IrPtAl₂ (space group Cmmm) was studied in DFT-r2SCAN, where its density of states at the Fermi level with spin-orbit coupling equals 0.22 per eV per atom and its cohesive energy per atom with spin-orbit coupling (SOC) equals 5.66 eV atom⁻¹.

Within r2SCAN+U, CoGaF₅ (space group C2/c) (remark: elastically unstable) is found to have an elastic stiffness C11 of 190 GPa, an elastic stiffness C12 of 15.9 GPa, an elastic stiffness C13 of 66.2 GPa, an elastic stiffness C22 of 143 GPa, an elastic stiffness C23 of 52.9 GPa and an elastic stiffness C33 of 154 GPa.

Within DFT-r2SCAN, Y₂CoPtSi₄ (space group Amm2) is found to have a modulus of rigidity of 56.1 GPa, a modulus of elasticity in tension of 148 GPa, a lateral contraction ratio ν of 0.32, a density ρ of 6.63 g/cm^3, a bulk modulus B of 133 GPa and a Ranganathan–Ostoja-Starzewski anisotropy index of 0.40.

RbCrP₂Se₃S₄ (space group C2) was studied in r2SCAN+rVV10, where its bulk modulus B_0 equals 23 GPa.

Within r2SCAN+rVV10, CsRb₂ThI₈ (space group P2/m) is found to have a density of states at the Fermi level with spin-orbit coupling of 0.05 per eV per atom.

Within DFT-r2SCAN, LaScRh (space group P4/nmm) is found to have a magnitude of C_Q(Sc) of 10.8 MHz, a maximum scandium nuclear quadrupole resonance (NQR) frequency of 2.32 MHz, an electric field gradient V_zz at Rh of 15.1 ×10²¹ V/m² and a Rh-site field-gradient asymmetry parameter of 0.00.

CaMgAgGa2 (space group I-4m2) was studied in DFT-r2SCAN, where its heat of formation equals -0.34 eV atom⁻¹.

Within DFT-r2SCAN, Sr₃Pd₇Au₂ (space group R3̄m) is found to have a lightness in the CIE L*a*b* color space of 80, a CIELAB a* of 0.00, a CIE 1976 b* coordinate of 6 and a CIELAB chroma C* of 6.

CuIn₂AsSe₂ (space group I4̄m2) was studied in r2SCAN+rVV10, where its wavelength of the reflectance dip equals 660 nm and its dip reflectance equals 29 %.

C₂H₆Br₂S (space group P2₁/c) was studied in r2SCAN+rVV10 shifted to the HSE06 gap, where its refractive index in the long-wavelength limit equals 2.02, its electronic dielectric constant equals 4.09, its 589 nm refractive index equals 2.15, its long-wavelength birefringence equals 0.461, its birefringence at a wavelength of 589 nm equals 0.604 and its Abbe value equals 9.5.

Na2MgSiO4 (space group Pc) was studied in DFT-r2SCAN, where its energy separation between the two highest valence bands equals 0.01 eV.

Within DFT-HSE06, LaPtP (space group P6̄m2) is found to have a computed band gap of 0.00 eV.

Within DFT-r2SCAN, Y₆Co₂Al (space group Immm) is found to have a partial DOS of Y 4d states at E_F per eV and Y atom of 0.61, a partial DOS of Co 3d states at E_F per eV and Co atom of 0.67 and a partial DOS of Al 3p states at E_F per eV and Al atom of 0.28.

LaAcO2(O2) (space group Cm) was studied in DFT-r2SCAN, where its energy separation between the two highest valence bands equals 0.09 eV.

SnTe₂Se (space group Cmcm) was studied in r2SCAN+rVV10, where its volume per atom equals 30.5 Å³/atom.

Within DFT-HSE06, Rb₂KAsBr₆ (space group Fm3̄m) is found to have a computed band gap of 3.69 eV.

Si(PO₄)(OH) (space group C2/c) was studied in DFT-HSE06, where its computed minimum direct energy gap equals 8.00 eV and its computed E_g (with SOC) equals 7.91 eV.

Within DFT-r2SCAN, Cu₃Au (space group Pmmn) is found to have a volume per atom of 13.0 Å³/atom. Experiment gives Cu3Au (Pm-3m) a volume of 13.08 Å³/atom (diffraction).

BaInSb (space group Pnma) was studied in r2SCAN+rVV10, where its worst-axis ρ_0λ equals 502 ×10⁻¹⁶ Ω m².

YScCu₂As₄ (space group P4mm) was studied in DFT-r2SCAN, where its absorption cross section per unit volume of a small sphere in water from 400 to 700 nm equals 15 μm²/μm³ and its absorption cross section per unit volume of a small sphere in water from 700 to 1350 nm equals 5.5 μm²/μm³.

SrLaMnO₄ (space group I4mm) was studied in r2SCAN+U, where its O 2p orbital occupancy per atom equals 5.0 and its oxygen 2p band centre (filled states only, Fermi level at zero) equals -3.61 eV.

Within DFT-r2SCAN, HfZr₅Zn₆ (space group Cmmm) is found to have a Hf 5d orbital occupancy per atom of 3.5, a hafnium 5d band centre (filled states only, Fermi level at zero) of -1.89 eV, a Zr 4d orbital occupancy per atom of 3.5, a zirconium 4d band centre (filled states only, Fermi level at zero) of -1.74 eV, a Zn 3d orbital occupancy per atom of 9.9 and a zinc 3d band centre (filled states only, Fermi level at zero) of -7.32 eV.

Hg₂In₂ThI₆ (space group C2/m) was studied in r2SCAN+rVV10, where its Th–I nearest-neighbor distance equals 3.06 Å, its In–I nearest-neighbor distance equals 3.37 Å and its Hg–I nearest-neighbor distance equals 3.67 Å.

Within DFT-r2SCAN, La₂PdPtCu (space group P2₁/m) is found to have a plasma energy ħω_p of 2.83 eV, an RMS Fermi velocity of 3.52 ×10⁵ m/s, a λ × ρ_0 of 23.2 ×10⁻¹⁶ Ω m², a ħω_p,min of 2.61 eV, a maximum plasma frequency of 3.12 eV and a ρ × λ (best axis) of 19.3 ×10⁻¹⁶ Ω m².